molybdenum trisulfide (Pnma), (001) in-plane biaxial strain of +1.2%
functional: B3LYP
calculated minimum direct energy gap: 2.372 eV

PdPt (Pmmn)
functional: DFT (PBEsol)
incompressibility: 248 GPa

Bi2Ba3Sb4 (C2/c)
functional: PET-OMAD-S+D3(BJ) (machine-learned potential)
mean atomic volume: 35.3 Å^3/atom

SnLa2SrO6 (R3), R3 configuration, 62% heteroatomic pairs
functional: DFT (r2SCAN)
remark: doubtful: a label or description may not fit the structure that was computed
mean atomic volume: 15.8 Å^3/atom

Ge2SiC (R-3m)
functional: GFN1-xTB (tight binding)
mean atomic volume: 18.9 Å^3/atom

SnAs2O7 (P6_3/m)
functional: hybrid DFT (HSE06)
calculated band-gap energy: 4.61 eV

Ge5Si7C4 (Pm), under 5 GPa
functional: revTPSS
electronic DOS in a window of about ±0.4 eV centered on the Fermi energy: 0.101 states/eV per atom

Nb2Co2GeSi (Pmc21), at 8 GPa
functional: DFT (r2SCAN)
largest Nb–ligand distance in the first coordination shell: 2.908 Å
relative volume variation: -3.243 %

CClN (P4/nmm)
functional: PET-MAD-S 1.6+D3(BJ) (machine-learned potential)
remark: without LO-TO splitting
highest optical phonon frequency at Γ: 2209 cm⁻¹
measured: CClN (Pmmn): highest zone-centre phonon 2210 cm⁻¹ (polycrystal, 78 K, Raman)

PbSnCaSrTe4 (P2/m)
functional: MVS
average electron effective mass: 0.28 m₀

C10H8BrN3O2 (P21/m), -2% biaxial strain in the (001) plane
functional: rVV10
remark: doubtful
average electron effective mass: 6.99 m₀

CaPdSi3 (Cmmm)
functional: DFT (r2SCAN)
formation energy per atom: -0.49 eV/atom

Nb2Ta2SiC2 (R3m), (0001) in-plane biaxial strain of -1.2%
functional: PET-OMat-S (machine-learned potential)
mean atomic volume: 14.0 Å^3/atom

beta-As2Te3 (R-3m), +2.4% uniaxial strain along [0001], other dimensions held
functional: HSE06+D3
calculated minimum direct energy gap: 0.557 eV
measured: unstrained As2Te3 (monoclinic, C2/m): band gap 1.0 eV (0 K)

AlIrCoTi (P4_222), at the lattice parameters of TiCoNiAl
functional: DFT (PBEsol)
speed of sound (shear waves, polycrystal): 2.836 km s⁻¹
Debye temperature from elastic constants: 412.4 K

CdIn7 (Fm-3m)
functional: DFT (r2SCAN)
calculated band-gap energy: 0.00 eV

C4H6N2Te2Ge (Pmmn)
functional: HSE06+D3
calculated minimum direct energy gap: 3.821 eV

Cu2Cr (I4/mmm)
functional: DFT (r2SCAN)
remark: not the ground state; doubtful
formation energy per atom: 0.34 eV/atom

BiIn2Cu (R3m), under 1.5 GPa
functional: DFT (r2SCAN)
mean atomic volume: 24.1 Å^3/atom

Na2TlNbO4 (I-42m), +2% biaxial strain in the (110) plane, other dimensions held
functional: mTASK
average electron effective mass: 0.77 m₀

BiInTi6 (Pm-3)
functional: DFT (r2SCAN)
mean atomic volume: 18.3 Å^3/atom

La6C2SnSb (Fm-3m)
functional: mBEEF
mean atomic volume: 27.6 Å^3/atom

magnesium sesquicarbide (Pnnm), (001) in-plane biaxial strain of -1%
functional: r2SCANh
calculated band-gap energy: 2.65 eV

C10H6B2F4N4 (C2/m)
functional: HSE06+D3
calculated minimum direct energy gap: 5.034 eV

InIrS4 (P2/m), at the lattice parameters of IrAuS4
functional: DFT (r2SCAN)
incompressibility: 58 GPa

SbGa2NAs2 (Imm2)
functional: DFT-LDA
remark: doubtful: it includes the strain energy of another functional's geometry
formation energy per atom: 0.06 eV/atom

Ga3In2N5 (R3m), +1% strain along [11-20], no Poisson relaxation
functional: DFT (PBEsol)
strain energy per atom: 1.097 meV atom⁻¹
uniaxial stress (+ tensile, − compressive): 2.688 GPa

MnHgF6 (C2/m)
functional: r2SCAN+rVV10
lattice parameter a: 5.538 Å
cell length b: 7.532 Å
lattice parameter c: 4.706 Å
theoretical density: 6.366 g/cc
mean nearest-neighbor separation: 1.864 Å
lattice angle β of the conventional cell: 100.9 °

MgSrO4 (C2), (100) in-plane biaxial strain of +1.5%
functional: WC
calculated band-gap energy: 2.67 eV

Y6Ru4ZnCd (P4/mmm), -2.25% uniaxial strain along [001], other dimensions held
functional: DFT (PBEsol)
calculated band-gap energy: 0.00 eV

HgSnPb2Te4 (P2/m)
functional: MACE-MPA-0 (machine-learned potential)
isotropic shear modulus μ (Hill approximation): 11.35 GPa
VRH-averaged elastic modulus E: 30.94 GPa
ν (Hill average): 0.363
longitudinal sound speed in the polycrystalline material: 2.598 km s⁻¹
speed of sound (shear waves, polycrystal): 1.205 km s⁻¹
Debye temperature from elastic constants: 125.9 K

Li4SiGeS6 (P1)
functional: PET-OMat-S (machine-learned potential)
remark: without LO-TO splitting
highest optical phonon frequency at Γ: 568 cm⁻¹